Calculated properties

Calculations on Fe9Pt2Pd (P4/mmm) with PW91 yield a magnetization M of 2.10 μB per atom.
Calculations on Pb$_{8}$SeTe$_{7}$ (C2/m) with PBE (remark: doubtful) yield an average electron effective mass of 0.14 mₑ.
Calculations on Co$_{5}$Cu$_{3}$ (Fmm2) (-0.5% biaxial strain in the (010) plane) with MEAM (force field) yield a total energy per atom referenced to zero strain of 0.564 meV atom⁻¹ and an avg. in-plane stress (+ = tension) of -1.586 GPa.
With SevenNet-l3i5 (machine-learned potential), we obtain for Nb$_{2}$Se$_{5}$ (I4/mmm) a lowest zone-center optical phonon frequency (negative if imaginary) of -61.07 cm-1.
With LDA, we obtain for ScBiAl2O6 (I-42m) (at 5 GPa) a lattice constant a of 5.096 Å, a cell parameter along the c axis of 7.360 Å, a volumetric mass density of 7.017 g/cc and an average nearest-neighbor distance of 1.938 Å.
Calculations on K$_{2}$Ag$_{2}$SeTe (P4mm) (+2% biaxial strain in the (001) plane, other dimensions held) with PBEsol yield an average nearest-neighbor distance of 3.026 Å, a shortest bond length from Se to its first coordination sphere of 2.818 Å and a d$_{max}$ from Se to its first coordination shell of 2.818 Å.
With PBEsol, we obtain for a two-dimensional structure of MoSe$_{2}$ (+2.4% uniaxial strain in its plane, at right angles to a shortest lattice vector, other dimensions held) an electron affinity (EA) of 3.95 eV.
Calculations on Tl$_{2}$TeCl$_{6}$ (Fm$\bar{3}$m) (+1% uniaxial strain along [001]) with GLLB-SC yield an average electron effective mass of 0.51 mₑ.
Calculations on CaPt2P2 (I4/mmm) with PET-OMat-S (machine-learned potential) yield a ΔH$_{f}$ of -0.76 eV atom⁻¹.
With PBEsol, we obtain for HfZrCrN$_{3}$ (P3m1) (+1.5% uniaxial strain along [1-100]) a magnetization M of 0.00 μB per atom.
Calculations on Co$_{2}$Ni$_{2}$Cu (R$\bar{3}$m) with PBEsol yield a lattice constant a of 2.453 Å, a cell parameter along the c axis of 30.43 Å, a volumetric mass density of 9.388 g/cc, an average nearest-neighbor distance of 2.433 Å, a shortest bond length from Ni to its first coordination sphere of 2.428 Å and a d$_{max}$ from Ni to its first coordination shell of 2.475 Å.
With PBE, we obtain for a two-dimensional structure of V$_{2}$SbPSe$_{6}$ an electronic DOS in a window of about ±0.2 eV centered on the Fermi energy of 0.797 states/eV per atom, a spin polarisation in the vicinity of the Fermi level of 99.58 % and a highest spin moment of any atom of 1.796 Bohr magnetons.
With PET-OMat-S (machine-learned potential), we obtain for FeCoPdCu (Pmmm) (+3% biaxial strain in the (001) plane) an average volume per atom of 13.0 Å³/atom.
Calculations on PdSn$_{4}$ (Ccce) (-1% uniaxial strain along [001]) with r2SCAN yield an electronic DOS in a window of about ±0.2 eV centered on the Fermi energy of 0.340 states/eV per atom, a total energy per atom referenced to zero strain of 0.620 meV atom⁻¹ and an axial stress under uniaxial loading (tensile positive) of -0.725 GPa.
Calculations on SiGe (Cm) with HSE06 yield a theoretical smallest direct gap of 1.343 eV.
With r2SCAN, we obtain for α-WB (-3% uniaxial strain along [110], other dimensions held) a total energy per atom referenced to zero strain of 22.07 meV atom⁻¹ and an axial stress under uniaxial loading (tensile positive) of -23.33 GPa.
Calculations on 4H-SiC (P63mc) (+3% biaxial strain in the (0001) plane) with Tersoff (force field) yield an average volume per atom of 10.9 Å³/atom. In experiments on unstrained SiC (R3m), the volume is 10.36 Å³/atom (diffraction).
With HSE06@PBE, we obtain for InI (Cmcm) (-0.8% uniaxial strain along [010]) a theoretical energy gap of 1.65 eV.
Calculations on fcc Mo with PBEsol yield an average volume per atom of 15.5 Å³/atom. In the lab, Mo (Im-3m) shows a volume of 15.57 Å³/atom (diffraction).
Calculations on Mg$_{2}$Hg$_{2}$S$_{3}$Se (P3m1) with SevenNet-l3i5 (machine-learned potential) yield an elastic modulus C$_{44}$ of 13.82 GPa.
Calculations on HfZrC2 (P4/mmm) with PBE yield an electronic DOS in a window of about ±0.2 eV centered on the Fermi energy of 0.140 states/eV per atom.
Calculations on PbGe$_{3}$ (R3m) with LAK yield an average volume per atom of 29.3 Å³/atom.
Calculations on Co$_{4}$GeSi (P$\bar{6}$m2) with r2SCAN yield an electronic DOS in a window of about ±0.2 eV centered on the Fermi energy of 0.851 states/eV per atom.
Calculations on W$_{2}$CrO$_{9}$ (P4/mmm) with LAK yield a magnetization M of 0.00 μB per atom.
With PET-MAD-S 1.6 (machine-learned potential), we obtain for In5GaAs5Sb (P3m1) an average volume per atom of 28.5 Å³/atom.
With PBEsol, we obtain for Al$_{2}$TaNbO$_{8}$ (Cm) an average volume per atom of 11.9 Å³/atom.
Calculations on Pb$_{2}$SiGeN$_{4}$ (P3m1) (+2% biaxial strain in the (0001) plane) with PET-OMat-S+D3(BJ) (machine-learned potential) yield a total energy per atom referenced to zero strain of 11.10 meV atom⁻¹ and an avg. in-plane stress (+ = tension) of 5.403 GPa.
With HSE06, we obtain for a sheet of IrNbS4 (on the lattice of TaNbS4) an ionization energy of 5.44 eV.
With PBE+U, we obtain for NaFeSnO4 (Pmc21) an average volume per atom of 11.7 Å³/atom.
With r2SCAN, we obtain for SiGe7 (Pmm2) an average volume per atom of 22.5 Å³/atom.
With MACE-MPA-0 (machine-learned potential), we obtain for HfZr$_{2}$Nb$_{2}$O$_{10}$ (R$\bar{3}$m) a compression modulus of 258 GPa.
Calculations on antiperovskite Ni$_{3}$CdN with SevenNet-0 (machine-learned potential) yield an average volume per atom of 11.4 Å³/atom. In experiments on it, the volume is 11.40 Å³/atom (diffraction).